Computed values

DFT (PBE) gives karrooite (MgTi2O5) a computed band gap Eg of 2.8 eV. Measurements on MgTi2O5 (Cmcm) find a band gap of 3.4 eV (pseudobrookite).

hybrid DFT (HSE06) gives SrCaSn2O6 (Fm-3m) a computed band gap Eg of 3.4 eV.

GW (G₀W₀@PBE) gives LaLiH2F2 (R3m) a computed band gap Eg of 4.5 eV.

hybrid DFT (HSE06) predicts that In4P2AsSb (P-4m2) (+1.5% biaxial strain in the (001) plane, other dimensions held) has a computed band gap Eg of 0.3 eV.

PBE+D3(BJ) predicts that AlGaPAs (Pmc21) (+2.4% shear deformation between [001] and [010]) has a computed band gap Eg of 1.1 eV.

DFT (PBEsol) predicts that Sn2Bi2Te5 (Cm) has a computed band gap Eg of 0.0 eV.

r2SCAN0 predicts that GaAl2Sb3 (Cm) (Cm configuration) has a computed band gap Eg of 2.1 eV.

DFT-LDA gives CO2 (C2221) a computed band gap Eg of 6.8 eV.

HSE06@PBE gives CdHgZn2S4 (P3m1) (lattice parameters set to MgHgZn2S4 values) a computed band gap Eg of 1.7 eV.

DFT-LDA predicts that Mn3WP2As2 (Pm) ((001)-plane biaxial strain: +3.6%, cell clamped out of plane) has a computed band gap Eg of 0.0 eV.

hybrid DFT (HSE06) predicts that a 2D sheet of SiTe2 has a computed band gap Eg of 0.0 eV.

DFT (PBE) gives Ga6AlN2As5 (Cm) a computed band gap Eg of 0.0 eV.

PBE0 gives CdAs2 (I4122) (under biaxial strain of +2% in the (001) plane) a computed band gap Eg of 1.7 eV. Measurements on unstrained CdAs2 (tetragonal, I4122) find a band gap of 1.0 eV.

r2SCAN+rVV10 gives YScGaN3 (I4mm) a computed band gap Eg of 1.0 eV.

HSE03 predicts that SnSi3O8 (C2) (lattice parameters set to GeSi3O8 values) has a computed band gap Eg of 5.0 eV.

GLLB-SC gives CdIn2Se4 (Aem2) a computed band gap Eg of 1.6 eV. As measured, CdIn2Se4 (P-42m) has a band gap of 1.55 eV (photocurrent spectral response in a photoelectrochemical cell).